Simulation summary

Fe2S3 in R-3c by revTPSS => calculated bandgap energy 0.00 eV
TaWSe4 in P-6m2, (0001) biaxial strain, ε = +1.5% by rev-vdW-DF2 => calculated bandgap energy 0.00 eV
B20 CoGe in P213, at 2 GPa by HSE06 => calculated bandgap energy 0.00 eV; vs experimental value: CoGe (P213) at ambient pressure: band gap 0 eV (metallic, no gap)
Sc4In3N7 in C2/m, +1% [010] uniaxial strain by HSE06 => calculated bandgap energy 2.57 eV
Pb2TiRuO6 in Pmm2, (001) biaxial strain, ε = +1.6% by HSE06 => calculated bandgap energy 0.00 eV
Sr2Zr2TeSe5 in Amm2 by PBE => calculated bandgap energy 0.00 eV
In4PAs3 in R3m, at 1 gigapascals by LAK => calculated bandgap energy 0.88 eV
Hf2ZrTi2N5 in Imm2, (100) biaxial strain, ε = +1.6% by PBE => calculated bandgap energy 0.00 eV
Ga2B2N3As in Pmm2, at 4 gigapascals by HSE06@PBE => calculated bandgap energy 1.16 eV
rock-salt HfN in Fm-3m, (111) in-plane biaxial strain of +3.6%, no out-of-plane cell relaxation by SCAN => calculated bandgap energy 0.00 eV; vs experimental value: unstrained HfN (Fm-3m): band gap 0 eV (a metal, no gap)
Li8PbO6 in R-3 by HSE06@PBE => calculated bandgap energy 4.05 eV
GaAlAsSb in P3m1 by r2SCAN (remark: doubtful: so small a gap may close between the k-points) => calculated bandgap energy 0.10 eV
Ta2O5 in Cmmm, -0.8% [001] uniaxial strain by LDA => calculated bandgap energy 1.85 eV; vs experimental value: unstrained Ta2O5 (phase not stated): band gap 4.2 eV (300 K)
CsLiTa2O6 in Fm-3m by PBE => calculated bandgap energy 2.14 eV
hexagonal-diamond Ge in P63/mmc by PBEsol+SOC => calculated bandgap energy 0.00 eV
Hf3GeO8 in P-43m by GW (G₀W₀@PBE) => calculated bandgap energy 5.92 eV
MoRe3S4Te4 in R3m, (0001) biaxial strain, ε = +1.5% by PBE => calculated bandgap energy 0.00 eV
AlNbO4 in P-4m2, at 12 GPa by HSE06 => calculated bandgap energy 3.83 eV
CoF2 in P42/mnm, -1.6% biaxial strain in the (001) plane by HSE03 => calculated bandgap energy 4.46 eV
Ge2BiSbS5 in Cm, -1.5% [001] uniaxial strain by HSE06@PBE => calculated bandgap energy 0.61 eV
Sr2Tl2NP in Pmmm, at 1 gigapascals by PBEsol => calculated bandgap energy 0.00 eV
MnPS3 in C2/m, (001) biaxial strain, ε = +2% by rev-vdW-DF2 => calculated bandgap energy 1.01 eV; vs experimental value: unstrained MnPS3 (monoclinic, C2/m): optical gap 3.0 eV
PtHgIn in R3m by LAK => calculated bandgap energy 0.00 eV
β-Cu2P2O7 in C2/m, at 12 GPa by PBE => calculated bandgap energy 0.00 eV
cubic BaTiO3 in Pm-3m, -1.5% uniaxial strain along [111] by GW (G₀W₀@PBE) => calculated bandgap energy 3.07 eV; vs experimental value: unstrained BaTiO3 (Pm-3m): band gap 3.41 eV (thermal gap from high-temperature equilibrium conductivity (above 600 C), conductivity minimum vs PO2)
Hf2WTiO8 in Cmm2, -3.6% uniaxial strain along [001], other dimensions held by optB88-vdW => calculated bandgap energy 0.00 eV
MgGeN2 in P3m1 by r2SCAN => calculated bandgap energy 0.59 eV; vs experimental value: MgGeN2 (Pna21): band gap 4.28 eV (film, optical transmittance)
Mg4CI4 in I4/mmm by LDA => calculated bandgap energy 0.36 eV
ScLuAl2O6 in P21/c by rev-vdW-DF2 => calculated bandgap energy 3.04 eV
rhombohedral KNbO3, -2% [11-20] uniaxial strain by PBEsol => calculated bandgap energy 1.80 eV
InTe in C2/m by r²SCAN+rVV10 => calculated bandgap energy 0.33 eV; vs experimental value: InTe (tetragonal TlSe-type, I4/mcm): band gap 0.4 eV (77 K, scanning tunnelling spectroscopy)
SnSiWO6 in R3, +1% [0001] uniaxial strain by PBE => calculated bandgap energy 1.30 eV